DFT results

cobalt(II) telluride in P6_3/mmc / DFT-PBE / average DOS within approximately ±0.2 eV of the Fermi level 0.906 states/eV per atom / Fermi-surface average of vF 3.337 10⁵ m/s
CoCuIn in P3m1 / DFT-PBEsol / average DOS within approximately ±0.2 eV of the Fermi level 1.028 states/eV per atom / Fermi-surface average of vF 2.556 10⁵ m/s / spin polarization ratio near the Fermi energy -55.75 % / highest spin magnetic moment among all atomic sites 0.938 μB
VTi3Si4 in Pm, cell parameters taken from HfTi3Si4 / DFT-PBEsol / average DOS within approximately ±0.2 eV of the Fermi level 0.595 states/eV per atom
CoF3 in R-3c / revPBE / average DOS within approximately ±0.2 eV of the Fermi level 0.804 states/eV per atom / spin polarization ratio near the Fermi energy -53.71 % / highest spin magnetic moment among all atomic sites 1.895 μB; vs observed: ordered moment = 4.4 μB (rhombohedral VF3 type, for Co, neutron diffraction)
MnP-type ZrTe in Pnma, +0.5% uniaxial strain along [100] / DFT-PBE / average DOS within approximately ±0.2 eV of the Fermi level 0.403 states/eV per atom / E(ε) − E(0) 0.070 meV/atom / uniaxial stress (tension positive) 0.304 GPa
KTiS2 in R-3m, +3% equibiaxial strain in (11-20) / DFT-PBEsol / average DOS within approximately ±0.2 eV of the Fermi level 0.500 states/eV per atom / Fermi-surface average of vF 1.898 10⁵ m/s / spin polarization ratio near the Fermi energy 55.02 % / highest spin magnetic moment among all atomic sites 0.646 μB
B1 silver(I) fluoride / revPBE+SOC (remark: doubtful) / average DOS within approximately ±0.2 eV of the Fermi level 0.173 states/eV per atom
Mn2Au in I4/mmm / DFT (LDA) (remark: not the ground state) / average DOS within approximately ±0.2 eV of the Fermi level 0.755 states/eV per atom / Fermi-surface average of vF 3.646 10⁵ m/s / spin polarization ratio near the Fermi energy 4.24 % / highest spin magnetic moment among all atomic sites 3.382 μB; vs observed: ordered moment = 4.56 μB (single crystal, for Mn, 295 K, single-crystal neutron diffraction)
rock-salt yttrium antimonide in Fm-3m / SCAN / average DOS within approximately ±0.2 eV of the Fermi level 0.118 states/eV per atom
α-ThSi2-type lanthanum disilicide in I4_1/amd, strained +2.25% in shear between [110] and [001] / DFT-PBE / average DOS within approximately ±0.2 eV of the Fermi level 0.501 states/eV per atom / E(ε) − E(0) 1.471 meV/atom / shearing stress (τ) 0.944 GPa
Sb4PAs3 in Pmm2, on the lattice of In4PAs3 / SCAN / average DOS within approximately ±0.2 eV of the Fermi level 0.495 states/eV per atom
rock-salt hafnium carbide, -1% equibiaxial strain in (001) / DFT-PBEsol / average DOS within approximately ±0.2 eV of the Fermi level 0.146 states/eV per atom / E(ε) − E(0) 4.830 meV/atom / average in-plane stress (tensile positive) -6.481 GPa
ZrTa2Nb2N5 in R-3m / DFT-PBEsol / average DOS within approximately ±0.2 eV of the Fermi level 0.412 states/eV per atom
rock-salt CdTe in Fm-3m / DFT (LDA) / average DOS within approximately ±0.2 eV of the Fermi level 0.445 states/eV per atom / Fermi-surface average of vF 6.109 10⁵ m/s
Nb2Ru4CuAl3 in Amm2, +0.8% equibiaxial strain in (010) / DFT-PBEsol / average DOS within approximately ±0.2 eV of the Fermi level 0.517 states/eV per atom / E(ε) − E(0) 1.762 meV/atom / average in-plane stress (tensile positive) 2.556 GPa
V2Ir3Cu3 in P-4m2, at a pressure of 5 GPa / BLYP / average DOS within approximately ±0.2 eV of the Fermi level 0.855 states/eV per atom / spin polarization ratio near the Fermi energy 44.58 % / highest spin magnetic moment among all atomic sites 0.994 μB
Pb2ZrTaO6 in P4/mmm / DFT (LDA) / average DOS within approximately ±0.2 eV of the Fermi level 0.445 states/eV per atom
MnFe3B4 in Pm, -2% equibiaxial strain in (001) / DFT-PBEsol / average DOS within approximately ±0.2 eV of the Fermi level 0.617 states/eV per atom / spin polarization ratio near the Fermi energy -67.43 % / highest spin magnetic moment among all atomic sites 1.576 μB / E(ε) − E(0) 10.03 meV/atom / average in-plane stress (tensile positive) -10.00 GPa
Zr2NbCN2 in P-3m1 / vdW-DF / average DOS within approximately ±0.2 eV of the Fermi level 0.332 states/eV per atom
NbCr2CN2 in P3m1, cell parameters taken from NbW2CN2 / DFT-PBE (remark: doubtful) / average DOS within approximately ±0.2 eV of the Fermi level 0.470 states/eV per atom
La2FeScO6 in P4/mmm, at 10 GPa / DFT-PBEsol / average DOS within approximately ±0.2 eV of the Fermi level 0.359 states/eV per atom / spin polarization ratio near the Fermi energy -78.29 %
WMoCu5Ir in Amm2 / DFT-r2SCAN / average DOS within approximately ±0.2 eV of the Fermi level 0.586 states/eV per atom
Sr2RuTaO6 in P4/mmm, -0.8% equibiaxial strain in (001) / DFT-r2SCAN / average DOS within approximately ±0.2 eV of the Fermi level 0.177 states/eV per atom / spin polarization ratio near the Fermi energy -81.36 % / highest spin magnetic moment among all atomic sites 0.814 μB / E(ε) − E(0) 2.630 meV/atom / average in-plane stress (tensile positive) -3.857 GPa
In5PSb4 in R3m, strained +6.75% in shear between [0001] and [1-100] / DFT-PBE (remark: doubtful) / average DOS within approximately ±0.2 eV of the Fermi level 0.049 states/eV per atom